Simulation summary

| Formula | Space group | System | Functional | Remark | Result | measured |
|---|---|---|---|---|---|---|
| tetragonal Mg4YPt5 | P4/mmm | - | r2SCAN | - | unit-cell parameter a 3.348 angstrom; c-axis length 14.97 angstrom | - |
| LaIrSn3 | - | (100) film, about 10 Å thick (on the ordered crystal's own axes), with Al for the outermost Sn | r2SCAN | - | vacuum work function 3.98 eV | - |
| tetragonal Hf3ZrO8 | I-42m | - | HSE06 | - | calculated energy band gap 6.12 eV | - |
| (10-10) hexagonal rhodium monoboride surface | P63/mmc | film thickness 8.7 Å | LDA | - | vacuum work function 4.67 eV | - |
| monoclinic Ca2CrTaO6 | C2/m | point defect Pb(Cr), 1 out of 4 | r²SCAN+rVV10 | not the ground state; doubtful: the moment doesn't fit the electron count, so bands are partly filled on this k-mesh | net magnetic moment of the simulation cell (spin only) 9.111 Bohr magnetons; largest local magnetic moment (spin contribution) 2.529 Bohr magnetons | - |
| orthorhombic YIrGa | Pnma | point defect Ti(Y), 1 out of 8 | LDA | - | DOS near E_F (about ±0.4 eV) 0.578 states/eV per atom | - |
| hexagonal Co3Ni3Cu | P63/m | - | r²SCAN+rVV10 | - | DOS near E_F (about ±0.4 eV) 0.926 states/eV per atom; spin polarization P close to the Fermi level -68.85 %; largest local magnetic moment (spin contribution) 1.999 Bohr magnetons | - |
| rhombohedral Ga4Al2N3P3 | R3 | neutral point defect V(P) (site 1 of 3), simulation box of 24 atoms | WC | - | calculated highest occupied to lowest unoccupied eigenvalue gap 0.000 eV | - |
| orthorhombic Sr2AgGeSi2 | Fmmm | point defect C(Si), 1 out of 8 | rSCAN | - | DOS near E_F (about ±0.4 eV) 0.197 states/eV per atom | - |
| (001) tetragonal Na2AgCl3 surface | I4/mmm | film thickness 8.3 Å | TASK | - | EA 1.27 eV | - |
| tetragonal Y3Al2 | P4/mbm | neutral point defect Al(Y) (4-fold site), Al-rich environment, 30 atoms per supercell | PBEsol | - | formation energy -0.86 eV | - |
| orthorhombic TaMoIr3Co3 | Amm2 | - | HSE12 | - | calculated energy band gap 0.00 eV | - |
| tetragonal K2TlFeO4 | I-4 | point defect Pb(Fe), 1 out of 4 | HSE06 | not the ground state; doubtful | calculated largest gap near E_F 0.763 eV | - |
| tetragonal Ba2AuInO4 | P4/mmm | point defect Al(In), 1 out of 4 | mBEEF | doubtful: it includes the strain energy of another functional's geometry | ΔE_sub -3.58 eV | - |
| (11-20) rhombohedral Ga3AlP2Sb2 surface | R3m | film thickness 8.2 Å | SevenNet-0 (machine-learned potential) | - | surface energy per unit area 0.41 J/m2 | - |
| Nb6WPd | I4/mmm | Mo substituting for Nb (next to 12 Nb, 1 Pd and 1 W), 1 in 24 | PBEsol | - | ΔE_sub -0.06 eV | - |
| TiCo2NiSi2 | P21/m | (010) surface, 5.4 Å film | MACE-MPA-0 (machine-learned potential) | - | surface energy per unit area 2.30 J/m2 | - |
| Sr2GeO4 | P21/c | Ga substituting for Ge, 1 in 4 | MACE-MPA-0 (machine-learned potential) | - | ΔE_sub 1.31 eV | - |
| cubic Fe15Pd | Pm-3m | neutral point defect Pd(Fe) (site 1 of 4), Fe-rich environment, 32 atoms per supercell | LDA | - | formation energy 0.38 eV | - |
| tetragonal FePt4Ni3 | I4/mmm | - | PBEsol | - | net spin moment 0.83 μB/atom | - |
| La2Sb | I4/mmm | - | PBEsol | - | mean atomic volume 31.4 Å³/atom | volume = 32.32 Å³/atom (diffraction) |
| tetragonal Mg3ZnIn2 | P4/mmm | - | r2SCAN | - | formation energy per atom -0.10 eV per atom | - |
| trigonal Al3BN2P2 | P3m1 | neutral point defect V(N) (next to 1 B), supercell size: 32 atoms, reference: pure elements | LDA | doubtful: it includes the strain energy of another functional's geometry | formation energy 5.00 eV | - |
| cubic ScNbRuRh | F-43m | neutral point defect Nb(Rh), supercell size: 32 atoms, reference: pure elements | LDA | doubtful: it includes the strain energy of another functional's geometry | formation energy 0.54 eV | - |
| (010) monoclinic ScIrO4 surface | P21/c | film thickness 7.6 Å | HISS+SOC | doubtful | calculated energy band gap 1.35 eV | - |
| orthorhombic PtAu4Ag | Cmc21 | - | PBEsol | - | formation energy per atom 0.00 eV per atom | - |
| cubic Ti2NbSn | Fm-3m | point defect In(Sn), 1 out of 8 | PBEsol | - | DOS near E_F (about ±0.4 eV) 0.788 states/eV per atom | - |
| orthorhombic InGa2AlAs4 | Pmm2 | neutral point defect V(Ga) (site 1 of 2), supercell size: 32 atoms, reference: pure elements | HSE06 | doubtful: it includes the strain energy of another functional's geometry | formation energy 4.37 eV | - |
| (010) monoclinic CdHgZn2Te4 surface | Cm | film thickness 11.1 Å | r²SCAN+D3(BJ)-ATM | - | calculated direct band gap 1.647 eV | - |
| monoclinic hafnium triselenide | P21/m | point defect Na(Hf), Na doping level: 12.5% | rVV10 | - | DOS near E_F (about ±0.4 eV) 0.328 states/eV per atom | - |
| trigonal RuCoCu2Al6 | P3m1 | - | AM05 | - | DOS near E_F (about ±0.4 eV) 0.398 states/eV per atom | - |
| Zr3TiS8 | - | neutral point defect V(S) (next to 1 Ti and 2 Zr) in a sheet, simulation box of 36 atoms | r²SCAN+D3(BJ)-ATM | doubtful: the run may have ended in a false, metastable or unconverged electronic or spin state | net magnetic moment of the simulation cell (spin only) 2 Bohr magnetons; largest local magnetic moment (spin contribution) 0.575 Bohr magnetons | - |